Simulation summary

In experiments on bulk Cr (Im-3m), the band gap is 0 eV (a metal, no gap). We ran DFT (PBEsol) on the (001) surface of A15 Cr (film 12.9 angstroms in thickness) and found that its calculated band gap is 0.0 eV.